Computed values

- Ta₂O₅ (Cmmm), starting from the P2/m structure: DFT-PBEsol (remark: without LO-TO splitting) highest zone-center phonon frequency 855 cm⁻¹
- CoNiP (P4/nmm): MACE-MPA-0 (machine-learned potential) (remark: without LO-TO splitting) highest zone-center phonon frequency 483 cm⁻¹
- 4H-ZnS: DFT-PBEsol (remark: without LO-TO splitting) highest zone-center phonon frequency 338 cm⁻¹ [lab value: ZnS (F-43m): highest zone-centre phonon = 276.9 cm⁻¹ (inelastic neutron scattering at room temperature)]
- Hf4C3Se (Cmmm): MACE-MPA-0 (machine-learned potential) (remark: without LO-TO splitting) highest zone-center phonon frequency 558 cm⁻¹
- LiIn₂AsS₂ (I4̄m2): DFT-PBEsol (remark: without LO-TO splitting) highest zone-center phonon frequency 377 cm⁻¹
- LaIr₂Sn₂ (I4/mmm): SevenNet-l3i5 (machine-learned potential) (remark: doubtful: it relaxed to a cell whose proportions differ from the given one's by over 8%; without LO-TO splitting) highest zone-center phonon frequency 199 cm⁻¹
- CrNi₆As (P4/mmm): MACE-MPA-0 (machine-learned potential) (remark: without LO-TO splitting) highest zone-center phonon frequency 249 cm⁻¹
- Fe₂Co₃Al (P3̄m1): MACE-MPA-0 (machine-learned potential) (remark: without LO-TO splitting) highest zone-center phonon frequency 343 cm⁻¹
- In₂Al₃PAs₄ (Imm2), biaxial ε_∥ = +1%, (001) plane: DFT-PBEsol (remark: without LO-TO splitting) highest zone-center phonon frequency 385 cm⁻¹
- La6CoSn2 (P-62m): DFT-PBEsol (remark: without LO-TO splitting) highest zone-center phonon frequency 135 cm⁻¹
- AgAu5P (P4/mmm): PET-OMat-S (machine-learned potential) (remark: without LO-TO splitting) highest zone-center phonon frequency 177 cm⁻¹
- TaAgGa₂ (P4/mmm): PET-OMat-S (machine-learned potential) (remark: without LO-TO splitting) highest zone-center phonon frequency 197 cm⁻¹
- IrAgZnGa (F4̄3m): DFT-r2SCAN (remark: without LO-TO splitting) highest zone-center phonon frequency 173 cm⁻¹
- InGa3Al4P8 (R3m): MACE-MPA-0+D3(BJ) (machine-learned potential) (remark: without LO-TO splitting) highest zone-center phonon frequency 461 cm⁻¹
- Fe₃Se₃S (R3̄m): DFT-PBEsol (remark: doubtful; without LO-TO splitting) highest zone-center phonon frequency 384 cm⁻¹
- Zr₈Pt (I4/mmm): PET-MAD-S 1.6 (machine-learned potential) (remark: without LO-TO splitting) highest zone-center phonon frequency 185 cm⁻¹
- Mn2Ir4InAl (P4/mmm): DFT-r2SCAN (remark: without LO-TO splitting) highest zone-center phonon frequency 332 cm⁻¹
- C₃₄H₄₂N₆NiS₄ (P1̄): rVV10 (remark: doubtful: the cell isn't fully relaxed; without LO-TO splitting) highest zone-center phonon frequency 3155 cm⁻¹
- Y₅C (R3̄m): MACE-MPA-0 (machine-learned potential) (remark: without LO-TO splitting) highest zone-center phonon frequency 329 cm⁻¹
- ScWF₆ (Fm3̄m): PET-MAD-S 1.6 (machine-learned potential) (remark: without LO-TO splitting) highest zone-center phonon frequency 567 cm⁻¹
- AgIrS₂ (P3̄m1): HISS (remark: without LO-TO splitting) highest zone-center phonon frequency 351 cm⁻¹
- Mg2SnSiN4 (I-4), +2% uniaxial strain along [001], other dimensions held: DFT-PBEsol (remark: without LO-TO splitting) highest zone-center phonon frequency 752 cm⁻¹
- BeFeSi (I4mm): DFT-PBEsol (remark: without LO-TO splitting) highest zone-center phonon frequency 621 cm⁻¹
- Ni₅Sn (Cmmm): PET-OMat-S (machine-learned potential) (remark: without LO-TO splitting) highest zone-center phonon frequency 260 cm⁻¹
- ZrSiO₄ (Pmmm): DFT-PBEsol (remark: without LO-TO splitting) highest zone-center phonon frequency 922 cm⁻¹ [lab value: ZrSiO4 (zircon, tetragonal, I41/amd): highest zone-centre phonon = 1008 cm⁻¹ (Raman spectroscopy)]
- In₁₃C₂ (R3̄m): PET-OMat-S (machine-learned potential) (remark: without LO-TO splitting) highest zone-center phonon frequency 574 cm⁻¹
- AuSi₄As₂ (C2/m): PET-OMat-S (machine-learned potential) (remark: without LO-TO splitting) highest zone-center phonon frequency 454 cm⁻¹
- NiPt₂AgAl₄ (Pmmm): MACE-MPA-0 (machine-learned potential) (remark: doubtful: it relaxed to a cell whose proportions differ from the given one's by over 8%; without LO-TO splitting) highest zone-center phonon frequency 358 cm⁻¹
- ZnInPS (R3m): MACE-MPA-0+D3(BJ) (machine-learned potential) (remark: without LO-TO splitting) highest zone-center phonon frequency 348 cm⁻¹
- Cr4Mn2CAs (P-3m1): PET-OMat-S (machine-learned potential) (remark: without LO-TO splitting) highest zone-center phonon frequency 711 cm⁻¹
- C₁₈H₁₂Br₄ (P1̄): r2SCAN+D3(BJ) (remark: without LO-TO splitting) highest zone-center phonon frequency 3213 cm⁻¹
- Cd₃Zn₃S₂Se₄ (P3m1): DFT-r2SCAN (remark: without LO-TO splitting) highest zone-center phonon frequency 322 cm⁻¹